First-principles data

At the HSE06 level, AlGa$_{2}$BAs$_{4}$ (space group P3m1) (constrained to the Ga$_{2}$AlBP$_{4}$ lattice) shows a theoretical VBM–CBM gap of 0.85 eV. At the GFN1-xTB (tight binding) level, 8H-silicon carbide (+1% biaxial strain parallel to (0001)) shows an atomic volume of 11.5 Å³ per atom. When unstrained SiC (8-layer polytype, P63mc) is measured, the volume is 10.34 Å³/atom (diffraction). At the r2SCAN level, PdY$_{2}$Te (space group R$\bar{3}$m) shows a ΔE$_{f}$ of -1.19 eV/atom. According to r2SCAN, ZnSc$_{3}$N (space group Pm$\bar{3}$m) has a lowest ω$_{opt}$(Γ) (< 0 if imaginary) of 139.1 1/cm. According to WC, AlGa$_{3}$P$_{3}$N (space group Pmm2) has an average DOS within approximately ±0.4 eV of the Fermi level of 0.024 states/eV per atom. According to rSCAN, PbCd$_{2}$S$_{2}$Te (space group P3m1) (remark: doubtful: it includes the strain energy of another functional's geometry) has a ΔE$_{f}$ of -0.57 eV/atom. According to HISS, GaTiSi (space group Cmcm) (-2.4% biaxial strain parallel to (001)) has an atomic volume of 14.1 Å³ per atom. According to HSE06, CsTlO2 (space group R-3m) (-1.5% biaxial strain in the (0001) plane) has a theoretical smallest direct gap of 2.406 eV.